TiIrAl2 [I4/mmm]
functional: SevenNet-0 (machine-learned potential)
remark: doubtful
volume: 14.9 Å³/atom

BiSeBr [Pnma]
functional: rVV10
remark: doubtful
hole mass (harmonic mean over directions): 0.828 m_e

Li2NbSe2 [P-4m2], +2.4% biaxial strain parallel to (001)
functional: PBEsol
volume: 20.6 Å³/atom

Pd2LiAg3H4 [Amm2]
functional: PBE
remark: doubtful: it includes the strain energy of another functional's geometry
formation energy: -0.02 eV/atom

MgEr [Pm-3m]
functional: MACE-MPA-0 (machine-learned potential)
volume: 26.7 Å³/atom
measured: volume = 26.49 Å³/atom (diffraction)

greenockite (CdS), +0.8% biaxial strain parallel to (0001)
functional: PBE
remark: doubtful
mean electronic relative permittivity: 6.133
long-wavelength refractive index (mean over directions): 2.477
measured: unstrained CdS (P63mc): electronic permittivity = 5.26; unstrained CdS (greenockite, P63mc): refractive index = 2.5

AgBiO2 [R-3m], +1.5% biaxial strain in the (0001) plane, other dimensions held
functional: PBE
electron effective mass: 0.46 m_e

Ir2B3 [C2/m], +0.75% uniaxial strain along [001]
functional: r2SCAN
lattice constant a: 10.42 Å
lattice constant b: 3.152 Å
lattice constant c: 6.188 Å
density: 13.63 g/cm³
mean distance to the nearest neighbour: 2.008 Å
shortest distance from B to its first shell of neighbours: 1.805 Å

BaCd2P2 [P-3m1], +0.5% biaxial strain parallel to (11-20)
functional: PBE0
theoretical smallest direct gap: 1.860 eV
measured: unstrained BaCd2P2 (P-3m1): band gap = 1.46 eV (powder, photoluminescence)

MoSn [P63mc]
functional: PBEsol
remark: doubtful
density of states within about 0.2 eV of the Fermi level: 0.433 states/eV per atom

Y4Mn9O17 [P1]
functional: PBE+U
formation energy: -2.65 eV/atom

HgZnTe2 [R3m]
functional: PET-OMat-S (machine-learned potential)
formation energy: -0.30 eV/atom

Al5P2As3 [R3m], +1% biaxial strain in (0001), no Poisson relaxation
functional: PBE
mean distance to the nearest neighbour: 2.436 Å
shortest distance from As to its first shell of neighbours: 2.475 Å
longest distance from As to its first shell of neighbours: 2.488 Å

Al4NPAs2 [R3m], P = 3 GPa
functional: GFN1-xTB (tight binding)
volume: 18.6 Å³/atom

CsPbBr2Cl [P4/mmm], +1% biaxial strain parallel to (110)
functional: PBE
theoretical band gap: 1.86 eV
measured: unstrained CsPbBr2Cl (phase not stated): band gap = 2.57 eV (polycrystal)

Pb2HfSnO6 [Amm2]
functional: PBEsol
electron effective mass: 0.32 m_e

GeBiSbTe4 [I-4m2]
functional: PBEsol
volume: 31.8 Å³/atom

Ru2PtNiGe4 [Pm]
functional: MACE-MPA-0 (machine-learned potential)
remark: without LO-TO splitting
highest zone-center phonon: 255 cm-1

Ti5Pt5Ge3Si2 [R3m]
functional: PBEsol
electron effective mass: 0.53 m_e

MgHfTa2O8 [P2]
functional: PBEsol
lowest optical phonon at the zone centre (negative if imaginary): 100.3 cm⁻¹

Al4HfC4 [P-3m1]
functional: optB88-vdW
remark: doubtful: it includes the strain energy of another functional's geometry
formation energy: -0.50 eV/atom

HfVO4 [P21/c]
functional: MACE-MPA-0 (machine-learned potential)
remark: without LO-TO splitting
highest zone-center phonon: 768 cm-1

GeSi5C5Sn [P3m1], -0.5% biaxial strain parallel to (0001)
functional: PBE
theoretical band gap: 0.00 eV

CaSnTi2O6 [Pmm2]
functional: MACE-MPA-0 (machine-learned potential)
formation energy: -2.90 eV/atom